Ta26W3Bi (P4/mmm); r²SCAN+rVV10; mean specific surface energy of the Wulff polyhedron 0.71 J m⁻²; largest {hkl} Wulff area fraction 83 %; flatness of the Wulff construction 9.03; elongation ratio of the Wulff shape 1; Wulff shape sphericity Ψ 0.46
TbZr2Ru3 (P4/mmm), (102) slab; r2SCAN; surface energy 2.25 J m⁻²
CoNi2Cu4 (I4/mmm); r2SCAN; formation energy from the elements 0.01 eV per atom
Mg30HgZnSe31 (Pm); HSE06; bandgap calculated with spin–orbit coupling (SOC) 2.31 eV
Bi6SeO12 (R-3); r2SCAN; mean atomic volume 15.1 Å³ per atom
Y4Ge2N (I4/mmm); r2SCAN; ρ_calc 5.35 g/cm³; formation energy ΔEcp relative to the most competing phases 100 meV atom⁻¹; atomization energy per atom 5.30 eV per atom; total density of states (TDOS) at EF 0.70 per eV per atom
Sc4Hf3ZrFe16 (Cmm2); r2SCAN; total magnetic moment per atom 1.16 μB/atom
MoOsIrPt (P2/m); LDA; B0 368 GPa
orthorhombic zinc germanium dinitride (Pna2_1); HSE06; mean atomic volume 11.4 Å³ per atom [experiment: volume = 11.40 Å³/atom (diffraction)]
InAl3O6 (R3); r²SCANh; total magnetic moment per atom 0.00 μB/atom
CaLaCoNiAl4 (P2_1/m); PBEsol; formation energy from the elements -0.49 eV per atom
InV3O8 (P1); r²SCAN+U; shear modulus of elasticity 45 GPa; elastic modulus 123 GPa
Ir2Au4Be2Al (I4/mmm); r2SCAN; total magnetic moment per atom 0.00 μB/atom
PtZn3 (I4/mmm), (101) slab; r2SCAN; work function φ 4.21 eV
Zr4C3As (P6_3/mmc), rich: C; PBEsol; γ (most stable face and termination, C-rich limit) 2.00 J m⁻²; work function Φ for the most stable facet and termination at the C-rich limit 4.00 eV
B14As3P11 (R3m), (0001) surface; r²SCAN+rVV10 (remark: may be polar); surface energy 2.56 J m⁻²